Calculated properties

Crystal & Space group & Case & Method & Remark & Result & experiment \\
\hline
RuNiGe$_4$ & #166 & - & DFT-LDA & - & density of states within about 0.4 eV of the Fermi level 0.464 states/eV per atom & - \\
TiSnSe2Te2 & Pm & - & DFT-LDA & - & density of states within about 0.4 eV of the Fermi level 0.474 states/eV per atom & - \\
Ta$_4$NbVC$_4$ & #12 & Zr$_{Ta}$ defect (site 1 of 2), x_Zr = 25% & revTPSS & - & density of states within about 0.4 eV of the Fermi level 0.306 states/eV per atom & - \\
Sn$_2$Mo$_2$S$_7$Se & #156 & Re$_{Mo}$ defect (site 1 of 2), x_Re = 16.7% & PBE+D3(BJ) & - & density of states within about 0.4 eV of the Fermi level 0.263 states/eV per atom & - \\
Y$_2$Al$_3$SnSi & #8 & In$_{Sn}$ defect, 1 of 4 replaced & DFT (PBEsol) & - & density of states within about 0.4 eV of the Fermi level 0.326 states/eV per atom & - \\
LaNi$_2$Si & #166 & neutral Va$_{Si}$ defect, simulation box of 32 atoms & DFT (PBEsol) & - & density of states within about 0.4 eV of the Fermi level 0.750 states/eV per atom & - \\
ZrTiH$_2$ & #115 & neutral Va$_{H}$ defect (next to 4 Ti), simulation box of 32 atoms & DFT (PBE) & - & density of states within about 0.4 eV of the Fermi level 0.648 states/eV per atom & - \\
TaMoS$_2$Se$_2$ & #187 & - & DFT-LDA & doubtful & density of states within about 0.4 eV of the Fermi level 0.397 states/eV per atom & - \\
Ir2Pd & I4/mmm & In substituting for Ir, 1 in 18 & optB86b-vdW & - & density of states within about 0.4 eV of the Fermi level 1.208 states/eV per atom & - \\
NiRu$_3$Si$_8$ & #221 & - & DFT (PBEsol) & - & density of states within about 0.4 eV of the Fermi level 0.461 states/eV per atom & - \\
Hf$_3$TaSe$_7$Te & #156 & neutral Va$_{Se}$ defect (site 2 of 7), simulation box of 36 atoms & r2SCAN meta-GGA & - & density of states within about 0.4 eV of the Fermi level 0.255 states/eV per atom & - \\
diamond-cubic Ge & #227 & neutral Va$_{Ge}$ defect, simulation box of 54 atoms & GFN1-xTB (tight binding) & - & density of states within about 0.4 eV of the Fermi level 0.190 states/eV per atom & - \\
Fe$_3$Pt$_2$Pd$_3$Ni$_4$ & #10 & Au$_{Pt}$ defect, 1 of 4 replaced & DFT (PBEsol) & - & density of states within about 0.4 eV of the Fermi level 0.930 states/eV per atom; spin polarisation near the Fermi level -55.25 %; net spin moment of the cell 27.26 μB; largest spin moment on one atom 3.092 μB & - \\
In$_3$Ga$_2$Sb$_5$ & #160 & Cd$_{In}$ defect (site 3 of 3), x_Cd = 16.7% & DFT (PBEsol) & doubtful & density of states within about 0.4 eV of the Fermi level 0.155 states/eV per atom & - \\
CuAu-type NaBi & - & Zr$_{Na}$ defect, 1 of 16 replaced & r2SCAN meta-GGA & - & density of states within about 0.4 eV of the Fermi level 0.344 states/eV per atom & - \\
Ti$_3$Cr$_3$Al$_2$C$_4$ & #156 & - & r2SCAN meta-GGA & - & density of states within about 0.4 eV of the Fermi level 0.402 states/eV per atom; spin polarisation near the Fermi level 29.49 %; largest spin moment on one atom 2.232 μB & - \\
Ta$_4$MnS$_8$ & #194 & - & optB86b-vdW & doubtful & density of states within about 0.4 eV of the Fermi level 0.363 states/eV per atom; spin polarisation near the Fermi level 26.01 % & - \\
CaMnSi & #129 & - & r2SCAN+rVV10 & - & density of states within about 0.4 eV of the Fermi level 0.660 states/eV per atom; spin polarisation near the Fermi level -27.58 %; largest spin moment on one atom 2.620 μB & ordered moment = 3.27 μB (powder, for Mn, neutron diffraction) \\
HfTiSe4 & P-3m1 & neutral Hf vacancy, 24-atom cell & r2SCAN+D3(BJ) & - & density of states within about 0.4 eV of the Fermi level 0.443 states/eV per atom & - \\
SnPbSi$_6$C$_4$Ge$_4$ & #6 & - & PW91 & - & density of states within about 0.4 eV of the Fermi level 0.284 states/eV per atom & - \\
V$_2$FePd & #123 & neutral antisite vanadium on the iron sublattice, simulation box of 32 atoms & DFT (PBE) & - & density of states within about 0.4 eV of the Fermi level 1.140 states/eV per atom & - \\
Cu3SbSe4 & I-42m & neutral Cu-on-Sb antisite, 32-atom cell & r2SCAN meta-GGA & - & density of states within about 0.4 eV of the Fermi level 0.481 states/eV per atom & - \\
C38-type MnAlGe & - & Co$_{Mn}$ defect, x_Co = 12.5% & DFT-LDA & - & density of states within about 0.4 eV of the Fermi level 0.590 states/eV per atom; spin polarisation near the Fermi level -35.99 %; net spin moment of the cell 10.72 μB; largest spin moment on one atom 1.760 μB & - \\
LiTi$_2$O$_4$ & #141 & - & DFT (PBEsol) & - & density of states within about 0.4 eV of the Fermi level 0.337 states/eV per atom & - \\
Ni$_2$PtPd$_3$Si$_3$ & #38 & - & DFT (PBE) & - & density of states within about 0.4 eV of the Fermi level 0.258 states/eV per atom & - \\
TaNbSi$_2$C$_4$ & #156 & Ga$_{Si}$ defect (site 1 of 2), 1 of 8 replaced & DFT (PBEsol) & - & density of states within about 0.4 eV of the Fermi level 0.346 states/eV per atom & - \\
MoMn$_2$Si & #225 & neutral Va$_{Si}$ defect, simulation box of 32 atoms & rev-vdW-DF2 & doubtful & density of states within about 0.4 eV of the Fermi level 0.704 states/eV per atom & - \\
TiAs & #194 & - & DFT (PBEsol) & - & density of states within about 0.4 eV of the Fermi level 0.539 states/eV per atom & - \\
Ni$_3$Ag$_3$Sn$_2$ & #115 & - & WC & - & density of states within about 0.4 eV of the Fermi level 0.559 states/eV per atom & - \\
VW & #65 & Ti$_{V}$ defect, x_Ti = 6.25% & DFT (PBE) & - & density of states within about 0.4 eV of the Fermi level 0.905 states/eV per atom & - \\
W$_3$MoGeSi$_7$ & #6 & Al$_{Si}$ defect (site 6 of 7), x_Al = 14.3% & LAK & - & density of states within about 0.4 eV of the Fermi level 0.234 states/eV per atom & - \\
Co$_2$Cu & #164 & - & DFT (PBE) & - & density of states within about 0.4 eV of the Fermi level 0.864 states/eV per atom; spin polarisation near the Fermi level -58.64 %; largest spin moment on one atom 1.678 μB & - \\